Compound & Space group & System & Theory & Remark & E_vac − E_VBM [eV] & lab value \\
\hline
α-quartz BeF2 & P3121 & (0001) surface, 10.6 Å film & DFT (PBE) & - & 9.62 & - \\
wurtzite ZnO & P63mc & (10-10) surface, 8.4 Å film & PBE+D3(BJ) & - & 5.78 & ionisation energy = 8 eV ((10-10) face) \\
barium chloride (BaCl2) & - & (110) film, about 10 Å thick & HSE06@PBE & - & 7.23 & - \\
bismuth antimonide (BiSb) & #160 & (11-20) facet, 11.1 Å film & LAK & - & 4.36 & - \\
cubic gallium(III) nitride & - & (110) facet, 6.3 Å film & PBE0@PBE & - & 7.01 & GaN (P63mc): ionisation energy = 7.5 eV (p-type; sum of electron affinity and band gap) \\
t-zirconium oxide & - & (100) facet, 10.8 Å film & DFT (PBE) & - & 5.86 & - \\
magnesium metatitanate (MgTiO3) & - & (0001) film, about 9 Å thick, with Ge for the outermost Mg & DFT (PBEsol) & - & 6.17 & - \\
gallium aluminum arsenide (Ga2AlAs3) & #156 & (11-20) facet, 10.0 Å film & DFT (PBEsol) & - & 5.09 & - \\
AgP2Se6V & #5 & sheet, 2 layers & rev-vdW-DF2 & doubtful: the cells may differ in a second way, such as a distortion that only some of them made, so their differences needn't come from the stated change & 5.24 & - \\
GeSiO4 & Cmmm & (100) surface, 12.3 Å film & HSE03 & - & 9.19 & - \\
bismuth tribromide (BiBr3) & #12 & sheet, 1 layer & PBEsol+D3(BJ) & - & 7.16 & - \\
orthorhombic lanthanum scandate & #62 & (100) facet, 5.8 Å film & B3LYP & - & 6.38 & - \\
Na3Li3Sb2 & P3m1 & (11-20) surface, 7.6 Å film & HSE06@PBE & - & 3.73 & - \\
ordered SnMg0.5Cd0.5O2 & - & sheet & DFT (PBE) & doubtful & 5.32 & - \\
InGaSSe & - & sheet & HSE06 hybrid DFT & doubtful & 6.60 & - \\
CaHfNP & #160 & (11-20) facet, 3.5 Å film & DFT-LDA & - & 4.60 & - \\
lithium hydroxide (LiOH) & #129 & sheet, 2 layers & DFT (PBE) & - & 4.94 & - \\
magnesium germanium nitride (MgGeN2) & #156 & (11-20) facet, 6.4 Å film & vdW-DF-C09 & - & 4.93 & - \\
ordered AlP0.5As0.25Sb0.25 & #160 & (11-20) facet, 10.1 Å film & HSE06 hybrid DFT & - & 5.39 & - \\
SnSiO4 & P-421m & (100) surface, 9.1 Å film & r2SCAN meta-GGA & - & 7.71 & - \\
yttrium scandium silicide (Y2Sc2Si3) & #187 & (11-20) facet, 4.7 Å film & DFT (PBE) & - & 2.86 & - \\
β-silicon carbide & - & (110) facet, 10.8 Å film, hydrogen-capped & HSE06 hybrid DFT & - & 5.73 & - \\
AsClGa2 & #31 & (100) facet, 7.9 Å film & revPBE+D3(BJ) & - & 5.16 & - \\
zinc-blende gallium(III) phosphide & - & (110) facet, 7.8 Å film & r2SCAN meta-GGA & - & 5.66 & ionisation energy = 5.98 eV (single crystal, (110) face, 1x1 surface) \\